Computed values

HSE predicts that Cs2LiYF6 (space group Fm-3m) has a theoretical least direct gap of 9.78 eV. r2SCAN+U gives V3Tc2F15 (space group C2) a density of 3.45 g/cm³, an energy above competing phases of 19 meV/atom and a states at Fermi level of 0.11 per eV per atom. r²SCAN gives Ba7NiIn2 (space group C2) (spin-unpolarized) a formation energy of -0.14 eV/atom. r²SCAN gives perovskite LuGaO3 (space group Pnma) a formation energy of -2.97 eV/atom. HSE gives SrZn2N2 (space group P-3m1) a theoretical least direct gap of 1.66 eV. Measurements on SrZn2N2 (P-3m1) find a band gap of 1.6 eV (powder). r2SCAN+rVV10 predicts that CdIn2Cl4 (space group I4/mmm) has a formation energy of -1.13 eV/atom. r²SCAN gives ThSnI6 (space group P-31c) a formation energy of -1.06 eV/atom. r²SCAN predicts that Zr3Ti4Al2 (space group P6_3/mmc) has a theoretical band gap of 0.00 eV. r2SCAN+U gives La3CdMn4O12 (space group R-3c) a density of 6.70 g/cm³, an energy above competing phases of 10 meV/atom and a states at Fermi level of 0.09 per eV per atom. r2SCAN+rVV10 predicts that CoCl2 (space group Pnnm) has a volume of 19.4 Å³/atom. When CoCl2 (R-3m) is measured, the volume is 21.09 Å³/atom (diffraction). r2SCAN+U+rVV10 predicts that TiICl2 (space group C2/m) (remark: the magnetic order is undecided) has a magnetic moment of 0.25 μB/atom. HSE predicts that Tl3ScF6 (space group R-3c) has a theoretical band gap of 5.14 eV.